1. MgZnO2 (R-3m, no. 166), N incorporated on the O sublattice, substitution level 1/14: GGA-PBE unit-cell parameter a 3.049 Å, unit-cell parameter c 14.81 Å, ⟨d_NN⟩ (dopant site, 6-fold coordination) 2.137 Å, relative variation of the volume per atom 0.406 %
2. Zn4GeSiO8 (I-4): GGA-PBEsol unit-cell parameter a 7.085 Å, unit-cell parameter c 6.541 Å
3. Sn2CGe (R3m), Nb substituting for Sn (3-fold site), 1 in 14: GGA-PBEsol unit-cell parameter a 3.852 Å, unit-cell parameter c 19.93 Å, ⟨d_NN⟩ (dopant site, 3-fold coordination) 2.150 Å, relative variation of the volume per atom -2.027 %
4. ZrSnSe4 (P2/m, no. 10), Ga incorporated on the Sn sublattice, biaxial ε_∥ = -3% in (100) (parent hex. {0001}), 1/4 substitution: PBE+D3(BJ) unit-cell parameter a 6.050 Å, length of lattice vector b 3.657 Å, unit-cell parameter c 6.509 Å, ⟨d_NN⟩ (dopant site, 6-fold coordination) 2.631 Å, relative variation of the volume per atom -1.406 %
5. SnGe3 (P63mc, no. 186): GGA-PBEsol unit-cell parameter a 4.167 Å, unit-cell parameter c 13.68 Å
6. Ga2PSb (P3m1, no. 156): r²SCAN unit-cell parameter a 4.081 Å, unit-cell parameter c 6.762 Å
7. HgZnO2 (P3m1, no. 156), S incorporated on the O sublattice (4-fold site), substitution level 1/18: GGA-PBEsol unit-cell parameter a 3.374 Å, unit-cell parameter c 5.916 Å, ⟨d_NN⟩ (dopant site, 4-fold coordination) 2.336 Å, relative variation of the volume per atom 2.962 %
8. Ni2AuSn (P4/mmm, no. 123), Cd incorporated on the Sn sublattice, substitution level 1/8: GGA-PBE unit-cell parameter a 4.121 Å, unit-cell parameter c 3.515 Å, ⟨d_NN⟩ (dopant site, 12-fold coordination) 2.808 Å, relative variation of the volume per atom -0.194 %
9. Si3C2Ge (I-4m2, no. 119), As incorporated on the Ge sublattice, substitution level 1/5: r²SCAN unit-cell parameter a 3.315 Å, ⟨d_NN⟩ (dopant site, 4-fold coordination) 2.305 Å, relative variation of the volume per atom 0.116 %
10. TaMoSe2Te2 (P3m1): rev-vdW-DF2 unit-cell parameter a 3.489 Å, unit-cell parameter c 13.51 Å
11. Sr2TiNbO6 (Fm-3m, no. 225): GGA-PBEsol unit-cell parameter a 7.913 Å
12. CaCu2O2 (I41/amd, no. 141): r²SCAN unit-cell parameter a 5.241 Å, unit-cell parameter c 9.547 Å, calculated density 5.044 g/cm^3, mean NN distance 1.933 Å, mean interatomic distance between calcium and its 2 nearest neighbouring atoms 2.278 Å
13. ScAlN2 (Cm, no. 8), Si incorporated on the Al sublattice (site 3 of 3), substitution level 1/9: r²SCAN unit-cell parameter a 10.03 Å, length of lattice vector b 3.004 Å, unit-cell parameter c 8.691 Å, ⟨d_NN⟩ (dopant site, 6-fold coordination) 2.007 Å, relative variation of the volume per atom -0.526 %
14. Li2WO4 (Fd-3m), Ta substituting for W, 1 in 4: GGA-PBEsol unit-cell parameter a 8.448 Å, ⟨d_NN⟩ (dopant site, 4-fold coordination) 1.861 Å, relative variation of the volume per atom 0.398 %
15. cubic perovskite cesium cadmium fluoride (Pm-3m, no. 221), Al incorporated on the Cd sublattice, 25% Al-doped: GGA-PBEsol unit-cell parameter a 4.438 Å, ⟨d_NN⟩ (dopant site, 6-fold coordination) 1.857 Å, relative variation of the volume per atom -1.329 %
16. NiGe, (001) film, about 9 Å thick: GGA-PBEsol unit-cell parameter a 3.440 Å, length of lattice vector b 5.316 Å, mean NN distance 2.332 Å, geometric thickness (center to center of the outermost atoms) 7.475 Å
17. Ga2YAl2N5 (Cm, no. 8): GGA-PBEsol unit-cell parameter a 5.276 Å, length of lattice vector b 3.047 Å, unit-cell parameter c 12.47 Å, calculated density 5.896 g/cm^3, mean NN distance 2.120 Å, mean interatomic distance between yttrium and its 6 nearest neighbouring atoms 2.299 Å
18. CoCrSi2 (P21, no. 4): GGA-PBE unit-cell parameter a 4.560 Å, length of lattice vector b 4.450 Å, unit-cell parameter c 4.564 Å, calculated density 5.992 g/cm^3, mean NN distance 2.305 Å, β (conventional cell) 90.23 °
19. ferroelectric LiTaO3 (R3c): r²SCAN unit-cell parameter a 5.137 Å, unit-cell parameter c 13.80 Å, calculated density 7.452 g/cm^3, mean NN distance 1.936 Å, minimum atomic pair distance r_min 1.911 Å; vs lab value: a = 5.152, c = 13.777 Å (ferroelectric R3c, 300 K, hexagonal setting, powder XRD), density 7450 kg/m³ (single crystal, trigonal 3m)
20. Hf4Se3Te5 (P3m1, no. 156), P incorporated on the Se sublattice (site 3 of 3), 16.7% P-doped: PBE+D3(BJ) unit-cell parameter a 3.794 Å, unit-cell parameter c 25.48 Å, ⟨d_NN⟩ (dopant site, 3-fold coordination) 2.558 Å, relative variation of the volume per atom -2.006 %
21. HfZr3O8 (P-42m), Ti substituting for Zr (site 1 of 2), 1 in 6: GGA-PBE unit-cell parameter a 5.101 Å, unit-cell parameter c 5.154 Å, ⟨d_NN⟩ (dopant site, 4-fold coordination) 1.885 Å, relative variation of the volume per atom -2.413 %
22. TaMoS2Se2 (P-6m2), under -3% of biaxial strain in the (0001) plane (on the ordered crystal's own axes): PBE+D3(BJ) unit-cell parameter a 3.186 Å, unit-cell parameter c 12.48 Å
23. Al2PAs (P-4m2): GGA-PBEsol unit-cell parameter a 3.941 Å, unit-cell parameter c 5.575 Å, calculated density 3.065 g/cm^3, mean NN distance 2.400 Å, mean interatomic distance between aluminum and its 4 nearest neighbouring atoms 2.414 Å
24. NiO, (001) film, about 10 Å thick: GGA-PBEsol (remark: doubtful) unit-cell parameter a 2.897 Å, mean NN distance 1.970 Å, geometric thickness (center to center of the outermost atoms) 8.489 Å